LDA gives the (110) face of Cs₃BrI₂ in P4/mmm, no. 123 (9.4 Å thick layer) a theoretical minimum direct band gap of 3.386 eV.

MACE-MPA-0 (machine-learned potential) predicts that the (100) face of intermetallic Na₃In in I4/mmm, no. 139 (9.7 Å thick layer) has a surface formation energy of 0.26 J m-2.

PBE predicts that Ga2Al2Se3S3 in Cm (remark: doubtful: it includes the strain energy of another functional's geometry) has an excess enthalpy over a mechanical mixture of Cm GaAlS₃ and Cm GaAlSe₃ of 9.460 meV atom⁻¹.

PBEsol predicts that the (110) face of tantalum molybdenum nitride (Ta₃Mo₃N₄) in P4mm, no. 99 (4.3 Å thick layer) has a surface formation energy of 2.19 J m-2.

HSE06 predicts that the (11-20) face of ordered AlP₀.₅As₀.₅ in R3m, no. 160 (7.9 Å thick layer) has an electron affinity χ of 4.11 eV.

LDA predicts that the (11-20) face of ordered Zr₀.₅Ti₀.₅Ge in R-3m, no. 166 (7.6 Å thick layer) has a density of states within about 0.2 eV of the Fermi energy of 0.808 states/eV per atom.

PBE+D3(BJ) gives a neutral vacancy on the oxygen sublattice (V_O) (site 1 of 2) in CuGaO₂ (copper gallium oxide) in Pna2₁, no. 33 (relative to the pure elements, supercell of 32 atoms) (remark: doubtful: it includes the strain energy of another functional's geometry) a formation energy E_f of 2.15 eV.

r2SCAN predicts that a neutral vacancy on the tellurium sublattice (V_Te) (site 2 of 3) in MgZn₅S₃Te₃ in Pm, no. 6 (24-site supercell) has an average outward movement of the atoms coordinating the defect site of -0.082 Å and a largest displacement magnitude among host-lattice atoms of 0.818 Å.

PBE gives a neutral vacancy on the arsenic sublattice (V_As) (next to 1 Al and 3 Ga) in gallium aluminum arsenide (Ga₂AlAs₃) in P3m1, no. 156 (24-site supercell) (remark: doubtful) a net spin magnetisation per cell of 0.311 Bohr magnetons and a largest atomic spin magnetic moment of 0.029 Bohr magnetons.

vdW-DF2 gives the (001) face of In₂O₃ (indium(III) oxide) in C2/m, no. 12 (19.8 Å thick layer) (remark: doubtful: it includes the strain energy of another functional's geometry) a surface formation energy of 0.81 J m-2.

LDA predicts that the (100) face of intermetallic ScCu₃ in I4/mmm, no. 139 (3.9 Å thick layer) has an E_vac − E_F of 3.63 eV.

PBEsol predicts that the (001) face of intermetallic Fe₃Co₂ in I4/mmm, no. 139 (21.1 Å thick layer) has an E_vac − E_F of 4.07 eV.

PBE predicts that the (001) face of fcc technetium (9.7 Å thick layer) has an E_vac − E_F of 4.48 eV. Measurements on Tc (P63/mmc) find a work function of 4.58 eV (polycrystal).

r2SCAN gives the (100) surface of ZrTiGe2Si2 in C2 (8.7 Å film) a density of states within about 0.2 eV of the Fermi energy of 0.415 states/eV per atom.

PW91 predicts that the (11-20) face of AgInTe₂ (silver indium telluride) in R3m, no. 160 (4.6 Å thick layer) (remark: doubtful: it includes the strain energy of another functional's geometry) has a surface formation energy of 0.13 J m-2.

PBE gives the (111) face of L12 Ag₃In (4.8 Å thick layer) (remark: doubtful: it includes the strain energy of another functional's geometry) a surface formation energy of 0.46 J m-2.

PBE gives the (010) surface of Nb2WCN2 in Amm2 (13.3 Å film) a density of states within about 0.2 eV of the Fermi energy of 0.351 states/eV per atom.

PBEsol predicts that a two-dimensional (2D) nanosheet of Al₆TeS₂Se₃ has a ΔH_f of -0.66 eV atom⁻¹.

LDA predicts that the (111) face of diamond (carbon) (slab thickness 8.2 Å, H-passivated) has an electron affinity χ of 1.07 eV.

PBEsol predicts that YCoO₃ (yttrium cobaltite) in R-3c, no. 167 (remark: doubtful: it includes the strain energy of another functional's geometry) has a ΔH_f of -2.32 eV atom⁻¹.

PBE predicts that the (110) face of intermetallic MnFeNi₂ in P4/mmm, no. 123 (5.6 Å thick layer) has an E_vac − E_F of 4.43 eV.

r2SCAN+D3(BJ) predicts that a two-dimensional (2D) nanosheet of ordered SnS₁.₅Se₀.₅ in Pmn2₁, no. 31 (1-layer slab) has a theoretical minimum direct band gap of 1.434 eV.

LDA predicts that Ni₂SbTe₂ in P6₃/mmc, no. 194 has an atomic volume of 20.0 Å^3/atom. Experiment gives Ni2SbTe2 (P63/mmc) a volume of 20.63 Å³/atom (diffraction).

PBEsol predicts that a nitrogen dopant on an oxygen site (N_O) (site 1 of 2) in Li₄ZrO₄ (lithium orthozirconate) in Cmcm, no. 63 (12.5% N substitution) has a length of lattice vector a of 8.279 Å, a unit cell dimension b of 7.413 Å, a unit-cell edge length c of 6.336 Å, an average distance from the dopant site to its 5 nearest neighbors of 2.097 Å and a relative change in mean atomic volume of 2.026 %.

MEAM (force field) predicts that intermetallic Co₂Cu in C2/m, no. 12 has a wavenumber of the lowest-lying optical phonon at the Brillouin zone centre (negative if imaginary) of 129.8 1/cm.

HSE06 predicts that SiCO₄ in C222₁, no. 20 has a theoretical largest energy gap near the Fermi level of 8.588 eV and a theoretical HOMO-LUMO energy gap ΔE_HL of 8.588 eV.

PBE predicts that InAlO3 in Cm has an atomic volume of 11.9 Å^3/atom.

PBE predicts that a neutral vacancy on the tungsten sublattice (V_W) (next to 2 Ge and 4 Si) in ordered WSi₀.₅Ge₀.₅ in Pmm2, no. 25 (32-site supercell) has an average outward movement of the atoms coordinating the defect site of -0.113 Å and a largest displacement magnitude among host-lattice atoms of 0.156 Å.

PBEsol gives the (010) surface of NbRu3Al2 in Cmmm (19.1 Å film) an E_vac − E_F of 4.74 eV.

r2SCAN gives a (100) film of NaFeAs (about 8 Å thick (on the ordered crystal's own axes)) a net magnetization of 0.84 μ_B/atom.

PBE gives an iron dopant on a gallium site (Fe_Ga) (site 1 of 2) in gallium aluminum phosphide (Ga₂AlP₃) in P3m1, no. 156 (1 out of 8) (remark: doubtful: the moment doesn't fit the electron count, so bands are partly filled on this k-mesh) a theoretical HOMO-LUMO energy gap ΔE_HL of 0.000 eV.

LDA predicts that a film with its surfaces parallel to the (11-20) planes of MgSiAs₂ (magnesium silicon arsenide) (film thickness ~10 Å, plane indexed on the ordered lattice, Bi replacing the outermost As atoms) has an ionization energy of 4.64 eV.